First-principles data

GaAlAsSb (Pmm2), Te substituting for Sb, under -3% of biaxial strain in the (001) plane ({001} on the underlying tetragonal axes), 1 in 8 by GGA-PBE (remark: doubtful) => substitutional energy 0.10 eV
WHfC (P3m1), (11-20) face, film thickness 4.7 Å by SevenNet-l3i5 (machine-learned potential) => surface energy σ 3.01 J/m²
Ti3ScN4 (Cmmm), C_N center (next to 1 Sc and 5 Ti), C doping level: 12.5% by GGA-PBEsol => near-Fermi-level density of states (DOS, window half-width ≈ 0.4 eV) 0.336 states/eV per atom
CaRu2Ge2 (I4/mmm), neutral Ca-on-Ru antisite, 25-atom cell, from the pure elements by PET-OMat-S (machine-learned potential) => energy of formation 1.86 eV
Cd2P3I (C2/c) by GGA-PBE (remark: doubtful: it includes the strain energy of another functional's geometry) => formation energy from the elements -0.28 eV/atom
Ni3Pt2Co (C2/m), (100) face, film thickness 6.4 Å by GGA-PBE => surface energy σ 1.35 J/m²
B32 AlLi by GGA-PBEsol => volume 15.9 Å³/atom
AsP2N5 (Cm) by SevenNet-0 (machine-learned potential) => Hill shear modulus 81.02 GPa, Hill Young's modulus E_H 191.9 GPa, frequency of the highest optical mode at Γ in the computed cell 1077 cm^-1, ΔH_mix relative to P3N5 (Imm2) and As3N5 (Imm2) 3.576 meV/atom, ν (Hill average) 0.184, isotropic aggregate V_P 7.103 km s⁻¹
Al4ZnMgO8 (F-43m) by rigid-ion Morse (force field) => bulk elastic modulus 219 GPa
Hf2GeSiO8 (C2/m) by MACE-MPA-0 (machine-learned potential) => formation energy from the elements -2.89 eV/atom
ordered Hf0.25Zr0.75N (I4/mmm), neutral C_i center, 32-atom host supercell by GGA-PBE => near-Fermi-level density of states (DOS, window half-width ≈ 0.4 eV) 0.299 states/eV per atom
monoclinic HfO2 (P21/c), (010) surface, 5.2 Å film by GGA-PBE (remark: doubtful: it includes the strain energy of another functional's geometry) => surface energy σ 2.54 J/m²
LiBC5 (Amm2), (010) face, film thickness 15.3 Å by GGA-PBE => WF 5.19 eV
MnCoP (Pnma), (010) surface, 3.4 Å film by GGA-PBEsol => computed E_g 0.00 eV
Re4As6S3 (R3m), vanadium substituting for Re (next to 3 As, 3 Re and 3 S), substituted fraction x = 1/8 by LDA => near-Fermi-level density of states (DOS, window half-width ≈ 0.4 eV) 0.300 states/eV per atom
VW2 (Fmmm), (001) surface, 13.0 Å film by MACE-MPA-0 (machine-learned potential) => surface energy σ 3.36 J/m²
Na (Im-3m) by optB88-vdW (remark: doubtful) => near-Fermi-level density of states (DOS, window half-width ≈ 0.4 eV) 0.473 states/eV per atom
wurtzite GaN, (10-10) face, film thickness 5.5 Å by GGA-PBE => conduction band minimum below the vacuum level 3.59 eV; vs lab value: electron affinity 4.06 eV ((10-10) face, scanning tunnelling spectroscopy in vacuum)
rock-salt AlAs, neutral V_Al center, 54-atom host supercell by LAK => near-Fermi-level density of states (DOS, window half-width ≈ 0.4 eV) 0.365 states/eV per atom
Ge4S2SeTe (Pm), 2D sheet, 1 ML by HSE06@PBE => computed min. direct gap 1.611 eV
ordered Cs0.5Rb0.5H (R-3m), (11-20) face, film thickness 10.7 Å by revTPSS (remark: doubtful: it includes the strain energy of another functional's geometry) => surface energy σ 0.22 J/m²
Cd7S5Te2 (R3m) by HSE => computed largest E_g near the Fermi energy 0.664 eV, computed E_LUMO − E_HOMO 0.664 eV
ordered Hf0.5Ti0.5Cl4 (P2), neutral V_Cl center (site 4 of 4), 30-atom cell, chemical potentials of the pure elements by PBE+D3(BJ) => energy of formation 2.92 eV
Al6P4SbAs (Cm) by GGA-PBE => computed E_g 1.13 eV
B2 RuAl (Pm-3m), neutral Ru vacancy, 32-atom cell, Al-rich by GGA-PBE => energy of formation 0.30 eV
Al2O3 (R-3) by SevenNet-l3i5+D3(BJ) (machine-learned potential) => volume 9.0 Å³/atom; vs lab value: Al2O3 (R-3c): volume 8.49 Å³/atom (298 K, diffraction)
AlCl3, neutral V_Al center in a sheet, 32-atom host supercell by r²SCAN => conduction band minimum below the vacuum level 6.59 eV
Hg2ZnTe3 (Imm2), (010) surface, 6.7 Å film by r²SCAN => conduction band minimum below the vacuum level 3.90 eV
tetragonal TiBaO3 (P4mm) by GGA-PBE => relative permittivity ε_r (electronic contribution, averaged over directions) 5.826, static refractive index n(0) averaged over directions 2.414; vs lab value: electronic permittivity 5.8 (from n squared), refractive index 2.365 (at 546 nm)
Ga3InB2P6 (C2) by r²SCAN => mean separation ⟨d⟩ between boron and its 4 closest neighbors 2.030 Å
Pb4SSeTe2 (C2/m), (010) surface, 8.8 Å film by GGA-PBEsol => E_vac − E_VBM 4.73 eV
BiSbSeTe2 (R3m) by HSE06@PBE (remark: doubtful: the gap is so narrow that the bands may be crossed or inverted) => computed E_g 0.03 eV